Benchmark for C6H14Cl2N2O2Pt (Pc)

### Volume
| source | value | notes |
|---|---|---|
| r²SCAN+rVV10 | 9.89 Å³/atom | calculated |
| measured | 10.52 Å³/atom | 100 K, diffraction |